CaPtN (P4/mmm) by r2SCAN-L => mean atomic volume 16.6 Å3/atom
In4Co (I4/m), at the lattice parameters of Mg4Co by AM05 => density of states within about 0.2 eV of the Fermi energy 0.692 states/eV per atom
Ge3S4Te2 (P-3m1), at the lattice parameters of Hf3S4Te2 by rVV10 => average nearest-neighbor distance 2.693 Å, average distance from the Ge site to the atoms in its nearest-neighbour shell 2.554 Å
Pb4SSeTe2 (Pmm2) by r2SCAN (remark: doubtful) => electron effective mass m* 0.18 m_0
Zr2VC3 (I4/mmm) by MS0 => density of states within about 0.2 eV of the Fermi energy 0.358 states/eV per atom
MgAs2P2 (P2_1/c) by PBEsol => shear sound speed (polycrystalline) 2.876 km s⁻¹, elastic Debye temperature θ_D 343.8 K
Ti5Al2 (C2/m) by r2SCAN => minimum first-shell coordination distance d_min of Al 2.809 Å, longest Al bond length in the first coordination shell 2.973 Å
hexagonal Mn3Ge, (11-20) in-plane biaxial strain of -2.4% by PBEsol => mean atomic volume 11.2 Å3/atom
strontium iron tungstate (Fm-3m) by r2SCAN => mean atomic volume 12.4 Å3/atom [experiment: Sr2FeWO6 (P21/c): volume 12.57 Å³/atom (diffraction)]
LaAg2Ga2 (I4/mmm) by HSE06 => softest optical mode frequency at q = 0 (negative if unstable) 55.91 cm-1
Ba2ScTiO6 (Fm-3m), at the lattice parameters of Ba2ScSnO6 by HSE06 => density of states within about 0.2 eV of the Fermi energy 0.514 states/eV per atom
Ga3BN3As (P3m1) by HSE06 => density of states within about 0.2 eV of the Fermi energy 0.116 states/eV per atom